DFT results

1. Ge3As4 (P31c): PET-MAD-S 1.6 (machine-learned potential) (remark: without LO-TO splitting) maximum zone-center phonon frequency (no LO-TO splitting) 282 cm⁻¹
2. ordered In0.25Ga0.5Al0.25Sb (Pm): LDA (remark: without LO-TO splitting) maximum zone-center phonon frequency (no LO-TO splitting) 318 cm⁻¹
3. SnSb (tin antimonide) (P4/mmm): PET-OMAD-S (machine-learned potential) (remark: without LO-TO splitting) maximum zone-center phonon frequency (no LO-TO splitting) 121 cm⁻¹
4. Ta3VO10 (Pm): PET-OMAD-S+D3(BJ) (machine-learned potential) (remark: without LO-TO splitting) maximum zone-center phonon frequency (no LO-TO splitting) 947 cm⁻¹
5. Na2O (Pn-3m), on the lattice of Ag2O: PBEsol (remark: without LO-TO splitting) maximum zone-center phonon frequency (no LO-TO splitting) 596 cm⁻¹
6. CdH2O2 (P-3m1): MACE-MPA-0+D3(BJ) (machine-learned potential) (remark: without LO-TO splitting) maximum zone-center phonon frequency (no LO-TO splitting) 3712 cm⁻¹ [measured: highest zone-centre phonon 3607 cm⁻¹ (powder, infrared absorption)]
7. Ba2HfO6Ru (Fm-3m): MACE-MPA-0 (machine-learned potential) (remark: without LO-TO splitting) maximum zone-center phonon frequency (no LO-TO splitting) 729 cm⁻¹
8. GeSi3C4 (P3m1), -0.5% biaxial strain in the (0001) plane: PBEsol (remark: without LO-TO splitting) maximum zone-center phonon frequency (no LO-TO splitting) 903 cm⁻¹
9. FeCoPtMn (Pmmm): SevenNet-0 (machine-learned potential) (remark: not the ground state; without LO-TO splitting) maximum zone-center phonon frequency (no LO-TO splitting) 227 cm⁻¹
10. AuScHg2 (Fm-3m): PET-MAD-S 1.6 (machine-learned potential) (remark: without LO-TO splitting) maximum zone-center phonon frequency (no LO-TO splitting) 160 cm⁻¹
11. ordered In0.25Ga0.75Te0.25Se0.75 (P3m1): r2SCAN+D3(BJ)-ATM (remark: without LO-TO splitting) maximum zone-center phonon frequency (no LO-TO splitting) 297 cm⁻¹
12. O2SeW (P4/mmm): PET-OMat-S (machine-learned potential) (remark: without LO-TO splitting) maximum zone-center phonon frequency (no LO-TO splitting) 633 cm⁻¹
13. In4AsN3 (P-43m), +2.25% uniaxial strain along [111]: PET-MAD-S 1.6 (machine-learned potential) (remark: without LO-TO splitting) maximum zone-center phonon frequency (no LO-TO splitting) 476 cm⁻¹
14. zinc-blende HgSe (F-43m): PBEsol (remark: without LO-TO splitting) maximum zone-center phonon frequency (no LO-TO splitting) 127 cm⁻¹ [measured: highest zone-centre phonon 132 cm⁻¹ (far-infrared reflectivity)]
15. In3AlGa2P6 (P31m): PET-OMAD-S (machine-learned potential) (remark: without LO-TO splitting) maximum zone-center phonon frequency (no LO-TO splitting) 402 cm⁻¹
16. ordered Cd0.5Zn0.5Al2O4 (F-43m): PBEsol (remark: without LO-TO splitting) maximum zone-center phonon frequency (no LO-TO splitting) 815 cm⁻¹
17. ordered GaP0.5As0.5 (P3m1): r2SCAN+D4 (remark: without LO-TO splitting) maximum zone-center phonon frequency (no LO-TO splitting) 363 cm⁻¹
18. Hg2MgSe2Te (Immm): PET-MAD-S 1.6 (machine-learned potential) (remark: without LO-TO splitting) maximum zone-center phonon frequency (no LO-TO splitting) 188 cm⁻¹
19. Al2NiTi (I4/mmm), +3% uniaxial deformation along [001]: PBE (remark: without LO-TO splitting) maximum zone-center phonon frequency (no LO-TO splitting) 351 cm⁻¹
20. rocksalt indium(III) antimonide (Fm-3m): RPBE (remark: without LO-TO splitting) maximum zone-center phonon frequency (no LO-TO splitting) 89 cm⁻¹ [measured: InSb (F-43m): highest zone-centre phonon 179.5 cm⁻¹ (300 K, THz-TDS and far-FTIR reflectivity)]
21. B2NP (Cmm2), at 3 GPa: PBE+D3(BJ) (remark: without LO-TO splitting) maximum zone-center phonon frequency (no LO-TO splitting) 1253 cm⁻¹
22. ordered InHf0.5Zr0.5Si (P-3m1): SevenNet-l3i5 (machine-learned potential) (remark: without LO-TO splitting) maximum zone-center phonon frequency (no LO-TO splitting) 220 cm⁻¹
23. beta-tin (I41/amd), +2% biaxial strain parallel to (001), zero out-of-plane strain: PET-MAD-S 1.6 (machine-learned potential) (remark: without LO-TO splitting) maximum zone-center phonon frequency (no LO-TO splitting) 100 cm⁻¹ [measured: Sn (β-Sn, I41/amd): highest zone-centre phonon 126.6 cm⁻¹ (Γ5 mode, zero-pressure value of fit to pressure data, Raman spectroscopy)]
24. HgZnS2 (P3m1): SevenNet-l3i5 (machine-learned potential) (remark: without LO-TO splitting) maximum zone-center phonon frequency (no LO-TO splitting) 310 cm⁻¹